Computed values

At the r²SCAN+rVV10 level, Cl2Cs2I4Zr (No. 12) shows a me* along b of 0.73 m0 and an electron effective mass me* at 14° to [10−1] of 16 m0.

According to r²SCAN+rVV10, F8Sb2Zn (No. 12) has a me* along b of 0.66 m0, an electron effective mass me* at 14° to [10−1] of 1.1 m0 and an electron effective mass me* at 19° to [101] of 4.2 m0.

According to DFT-r2SCAN, Hf2MnS6Tl2 (No. 12) has an electron effective mass along a of 0.46 m0, an out-of-plane (⊥ ab) electron effective mass m* of 2.0 m0 and a me* along b of 2.1 m0.

According to DFT-r2SCAN, Ag2AsS2 (Pc) has an electron effective mass at 12° from the normal to the bc plane of 0.40 m0, an electron effective mass in a direction tilted 12 degrees from the c axis of 0.56 m0 and a me* along b of 0.87 m0.

According to r²SCAN+U, V4O3F9 (P1) has an electron effective mass me* (14° off the b-axis) of 13 m0 and an electron effective mass me* at 19° to [10−1] of 17 m0.

At the r²SCAN+rVV10 level, WSe6AtCl6 (P-1) shows an electron m* at 17° relative to the a axis of 1.8 m0 and an electron effective mass at 17° from the normal to the ac plane of 3.2 m0.

At the DFT-r2SCAN level, Ag2PSe3 (P212121) shows a me* along b of 0.42 m0, an electron effective mass along a of 0.50 m0 and an effective electron mass in the c direction of 3.9 m0.

At the r²SCAN+U level, Ba5Mo2O10 (Cc) shows an electron effective mass along a of 4.1 m0 and a me* along b of 16 m0.

At the DFT-r2SCAN level, CsSiBO4 (Pna21) shows a me* along b of 0.43 m0, an effective electron mass in the c direction of 0.45 m0 and an electron effective mass along a of 0.69 m0.

According to DFT-r2SCAN, HgGa2SeS3 (P1) has an electron effective mass me* at 11° to [1−10] of 0.18 m0, an electron effective mass me* at 14° to [110] of 0.19 m0 and an electron effective mass at 9° from c* of 0.27 m0.

Experiment gives MoSe2 (1H monolayer, P63/mmc) an electron mass of 0.8 m_e (monolayer, temperature dependence of Shubnikov-de Haas oscillation amplitude). Experiment gives MoSe2 (P63/mmc) an electron mass of 0.8 m_e (monolayer). At the r²SCAN+rVV10 level, 2H-molybdenum diselenide (No. 194) shows an in-plane electron effective mass m*ab of 0.65 m0 and an effective electron mass in the c direction of 0.57 m0.

At the DFT-r2SCAN level, Ca2P2O7 (C2/m) shows an effective mass of electrons in the [10−1] direction of 0.51 m0, a me* along b of 0.55 m0 and an electron effective mass me* at 23° to [101] of 0.59 m0.

According to DFT-r2SCAN, Na2O6PtSe2 (No. 12) has a me* along b of 0.69 m0, an electron effective mass at 4° from c* of 2.1 m0 and an electron m* at 4° relative to the a axis of 3.8 m0.

At the r²SCAN+rVV10 level, Sr2I3Br (C2/m) shows a me* along b of 0.50 m0, an electron effective mass me* at 17° to [10−1] of 1.1 m0 and an electron effective mass me* at 8° to [101] of 1.7 m0.

According to DFT-r2SCAN, CaDyF6Na (No. 143) has an in-plane electron effective mass m*ab of 0.57 m0 and an effective electron mass in the c direction of 0.62 m0.

According to DFT-r2SCAN, HoO8PaSi2 (No. 119) has an effective electron mass in the c direction of 7.5 m0.

At the DFT-r2SCAN level, GaNaOS (No. 26) shows an electron effective mass along a of 0.23 m0, a me* along b of 0.37 m0 and an effective electron mass in the c direction of 0.38 m0.

According to DFT-r2SCAN, GaIrO5Sr (No. 15) has an effective electron mass in the c direction of 2.9 m0, an effective mass of electrons normal to the (100) plane of 6.7 m0 and a me* along b of 9.2 m0.

According to r²SCAN+rVV10, BrSeY (No. 59) has an electron effective mass along a of 0.73 m0, an effective electron mass in the c direction of 1.2 m0 and a me* along b of 1.4 m0.

According to r²SCAN+rVV10, SiTe4Tl2Zn (No. 121) has an in-plane electron effective mass m*ab of 0.39 m0 and an effective electron mass in the c direction of 1.1 m0.

At the r²SCAN+rVV10 level, NNdO4 (No. 54) shows an effective electron mass in the c direction of 5.9 m0 and an electron effective mass along a of 8.1 m0.

According to DFT-r2SCAN, O5Rb6Zn2 (No. 12) has an electron effective mass me* at 4° to [101] of 0.37 m0, a me* along b of 0.41 m0 and an electron effective mass me* at 3° to [10−1] of 0.47 m0.

According to DFT-r2SCAN, Ba3Nb2O9Sn (No. 164) has an in-plane electron effective mass m*ab of 2.4 m0 and an effective electron mass in the c direction of 2.6 m0.

According to DFT-r2SCAN, LiRaPO4 (P31c) has an in-plane electron effective mass m*ab of 0.46 m0 and an effective electron mass in the c direction of 0.56 m0.